| crystal | symmetry | system | theory | remark | result | experimental value |
|---|---|---|---|---|---|---|
| Zr3TiO8 (zirconium titanium oxide) | #4 | - | r2SCAN+rVV10 | - | bulk modulus K 175 GPa | - |
| Zr4In2N (zirconium indium nitride) | #141 | - | r2SCAN meta-GGA | - | shear modulus G 57 GPa; tensile modulus 148 GPa | - |
| ScSbO4 | Cmmm | - | r2SCAN, at 300 K with vibrations | - | equilibrium volume at 300 K (r2SCAN + phonons) 11.96 Å³/atom | - |
| sulvanite-type Cu3Se4Ta | - | - | r2SCAN+rVV10 | - | total magnetic moment per atom 0.00 μB per atom | - |
| (0001)-oriented B2KNbO6 surface | #148 | another cut of the same face | r2SCAN meta-GGA | may be polar | surface energy σ 0.92 J/m^2 | - |
| Li2TiO3 (lithium titanium oxide) | #36 | - | r2SCAN+U | - | calculated E_gap 4.62 eV | - |
| Cu-Ga-Al compound Cu4Ga5Al | #164 | - | r2SCAN meta-GGA | - | volume 14.8 Å³/atom | - |
| BeAl2Se4 (beryllium aluminum selenide) | #121 | - | DD-r2SCANH with spin-orbit coupling | - | difference between the lowest direct and fundamental band gaps (E_dir − E_g) in DD-r2SCANH 0.00 eV | - |
| Sb12SiO20 | I23 | - | r2SCANh | - | ΔE_f -1.46 eV per atom | - |
| CuTiO3 (copper titanium oxide) | #9 | - | r2SCAN+U | - | shear modulus G 62 GPa; tensile modulus 164 GPa | - |
| AgBaHfTaO6 | R3 | temperature: 300 | Boltzmann equation in PET-MAD, on a structure that the potential relaxed and DFT didn't | - | average lattice thermal conductivity at 300 K from the Boltzmann transport equation with a machine-learned potential 2.77 W m-1 K-1; largest principal value of the lattice thermal conductivity tensor at 300 K (machine learning interatomic potential, phonon BTE) 2.79 W m-1 K-1; lattice thermal conductivity along the least conductive direction at 300 K (BTE, machine-learned potential) 2.72 W m-1 K-1; max-to-min anisotropy ratio of the phonon thermal conductivity at 300 K from BTE calculations with a machine-learned force field 1.02; isotopically pure mean κ_L at 300 K (MLIP, BTE) 2.77 W m-1 K-1; mode-averaged relative phonon linewidth ⟨Γ/ω⟩ (MLFF + BTE, 300 K) 5.23 % | - |
| Ti2Nb3Cu2 | I4/mmm | (105) surface | r2SCAN meta-GGA | - | surface energy σ 2.21 J/m^2 | - |
| Sc-Rh-Al compound Sc11Rh4Al9 | #65 | - | r2SCAN meta-GGA | - | lowest principal value of ρ_e-ph at 300 K from the r2SCAN functional 23.95 uOhm cm | - |
| Cu2Ga2S3Se | #5 | - | HSE06 hybrid DFT | - | HSE06 minimum same-k energy spacing from the lowest conduction band to the next near the conduction band minimum (up to 5 eV) 1.00 eV; limited density-of-states mass m_d for electrons with the HSE06 hybrid functional 0.18 m₀ | - |
| ZnSc8Hf6N15 (zinc scandium hafnium nitride) | #12 | wavelength: 633, thickness: 10 | PBEsol, from the optical spectrum | - | ω_p,intra 4.75 eV | - |
| Li3CuS8 (lithium copper sulfide) | #14 | - | r2SCAN meta-GGA | - | density 2.66 g/cm³; decomposition energy (negative if stable) 122 meV/atom; cohesive energy 3.17 eV per atom; Fermi-level density of states 0.64 per eV per atom | - |
| As4BaLa2Mn4O2 | #139 | temperature: 300 | r2SCAN meta-GGA | without scattering by spins | largest principal value of the r2SCAN BTE lattice thermal conductivity tensor at 300 K 7.51 W m-1 K-1; average LTC at 300 K excluding isotope scattering, from r2SCAN Boltzmann transport calculations 5.89 W m-1 K-1; lattice thermal conductivity κ_a at 300 K from r2SCAN BTE calculations 7.51 W m-1 K-1; lattice thermal conductivity along the b axis at 300 K (BTE, r2SCAN) 7.51 W m-1 K-1; lattice thermal conductivity κ_L in the c direction at 300 K from the phonon BTE with the r2SCAN functional 2.62 W m-1 K-1 | - |
| Zn3As2S6 | I-43m | - | r2SCAN meta-GGA | - | total magnetic moment per atom 0.00 μB per atom | - |
| Zr-Ag compound ZrAg2 | #191 | (10-12) face | r2SCAN meta-GGA | - | vacuum work function 3.83 eV | - |
| BeBr2Se2Zn2 | #115 | - | HSE06 hybrid DFT | - | ΔE_f -0.95 eV per atom | - |
| Zn3As2Se6 | I-43m | - | HSE06 hybrid DFT | - | calculated E_gap 2.61 eV | - |
| Ba2MgIrO6 | Fm-3m | temperature: 300 | HSE06 hybrid DFT | - | τ_4ph⁻¹/τ_tot⁻¹ for heat-carrying phonons at T = 300 K (HSE06, Boltzmann equation) 8.6 %; HSE06 BTE mean free path Λ_50 at 50% thermal conductivity accumulation at 300 K 47.5 nm | - |
| BN | #6 | - | r2SCAN meta-GGA | - | density 2.17 g/cm³; decomposition energy (negative if stable) 45 meV/atom; cohesive energy 6.82 eV per atom | BN (cubic (c-BN), F-43m): density = 3.49 g/cm³; BN (phase not stated): cohesive energy = 6.68 eV per atom (bulk 3D crystal) |
| Ag3TaSe4 | P-43m | temperature: 900, bands: hse06, carriers: electrons, doping: 19 | AMSET without the carriers' screening of phonons (r2SCAN's bands fitted to HSE06's, with spin-orbit coupling) | - | AMSET-calculated electron mobility μ_e at 900 K 5 cm²/Vs; electron drift mobility along the second-best axis at T = 900 K from AMSET 5 cm²/Vs; fraction of electron scattering due to polar phonons in the pure crystal at 900 K 64 %; 1/τ_POP (electrons, pure crystal, 900 K) 108.8 per ps; electron mobility at n = 10¹⁹ cm⁻³ and 900 K (AMSET) 3 cm²/Vs; electron conductivity σ_n at 900 K (10¹⁹ electrons/cm³, AMSET) 6 S/cm | - |
| As2EuGaSi5Zn | #164 | - | r2SCAN meta-GGA | the magnetic order is undecided | total magnetic moment per atom 0.70 μB per atom | - |
| MoPo2 | #194 | - | HSE06 hybrid DFT | - | calculated E_gap 1.03 eV | - |
| Ga2HgSe2Si4 | #194 | - | r2SCAN+rVV10 | - | calculated smallest direct gap 1.37 eV | - |
| CrO3 | Pnma | - | r2SCAN+rVV10 | - | volume 12.1 Å³/atom | CrO3 (Ama2): volume = 14.71 Å³/atom (diffraction) |
| Cd2SbAs | P21/c | temperature: 300 | derived from AMSET without the carriers' screening of phonons (r2SCAN's bands fitted to HSE06's, with spin-orbit coupling), and from the phonons' Boltzmann equation (r2SCAN+rVV10) | - | maximum p-type thermoelectric figure of merit at 600 K (κ_L scaled from 300 K) 1.43 | - |
| Al6Ba6O18SrYb2 | #58 | - | HSE06 hybrid DFT | - | calculated smallest direct gap 1.80 eV | - |
| Ga2AlP3 (gallium aluminum phosphide) | #51 | - | r2SCAN meta-GGA | - | calculated E_gap 0.74 eV | - |
| Au3S3Sb | #161 | temperature: 300, mass of: Au, mass: 108.0 | Boltzmann equation in the hybrid HSE06, with Au's mass set to 108 | - | average lattice thermal conductivity at 300 K from the Boltzmann transport equation (HSE06, mass of one element changed) 1.59 W m-1 K-1; lattice thermal conductivity along the most conductive direction at 300 K from the Boltzmann transport equation (HSE06, atomic mass of one element changed) 1.95 W m-1 K-1; lowest directional κ_L at 300 K from the HSE06 phonon Boltzmann transport equation with one element's mass modified 1.40 W m-1 K-1; κ_L,max/κ_L,min at 300 K (HSE06 phonon BTE, mass of one element altered) 1.39; average isotopically pure lattice thermal conductivity at 300 K (BTE, HSE06, atomic mass of one element changed) 1.60 W m-1 K-1; mean relative phonon linewidth at 300 K (BTE, HSE06, one element's mass changed) 1.10 % | - |